Calculated properties

- Ga2TaNbO8 (space group #65), at 6 GPa: DFT (LDA) calculated smallest direct gap 1.628 eV
- 1T-TiS2 (space group P-3m1): SCAN+rVV10 calculated smallest direct gap 0.651 eV
- TiSi2-type RuAl2: HISS calculated smallest direct gap 1.910 eV, shear modulus (Hill average) 130.4 GPa, Young's modulus (Hill average) 320.6 GPa, Poisson's ratio (Hill average) 0.230, longitudinal speed of sound in a polycrystal 7.630 km/s, transverse speed of sound in a polycrystal 4.521 km/s
- AgAlO2 (space group Pna21): PBEsol+D3(BJ) calculated smallest direct gap 0.992 eV
- tetragonal SZO: hybrid DFT (HSE06) calculated smallest direct gap 5.302 eV
- GeH2Br2 (space group C2/c): DFT (LDA) calculated smallest direct gap 4.025 eV
- BiSe2 (space group C2/m), -3.6% uniaxial strain along [010], other dimensions held: HSE06+D3 calculated smallest direct gap 1.292 eV, energy relative to the unstrained cell 8.575 meV/atom, uniaxial stress, positive in tension -2.767 GPa
- BaCaPb (space group Pnma), at 4 GPa: LAK calculated smallest direct gap 0.314 eV
- Ca3In2O6 (space group #139), at 12 GPa: hybrid DFT (HSE06) calculated smallest direct gap 3.647 eV, median energy of the optical transitions 9.527 eV
- CdGeCl4 (space group #12), on the lattice of CdGeBr4: evGW0@PBEsol calculated smallest direct gap 5.241 eV
- trifluorosilane (space group #173), at 8 GPa: r2SCANh calculated smallest direct gap 10.32 eV
- carbonyl sulfide (space group #160): HSE06+D3 calculated smallest direct gap 6.371 eV, shear modulus (Hill average) 2.65 GPa, Young's modulus (Hill average) 6.73 GPa, elastic constant C11 7.78 GPa, elastic constant C12 3.43 GPa, elastic constant C13 0.66 GPa
- Zn4Si3GeO12 (space group #2): DFT (r2SCAN) calculated smallest direct gap 4.015 eV
- InBiNb2O8 (space group I-4): M06-SX calculated smallest direct gap 4.737 eV
- ScCuS2 (space group #166): DFT (r2SCAN) calculated smallest direct gap 2.139 eV [lab value: ScCuS2 (P3m1): smallest direct gap 2.3 eV (optical absorption)]
- In2Ga3AsSb4 (space group #160): HISS+SOC calculated smallest direct gap 0.205 eV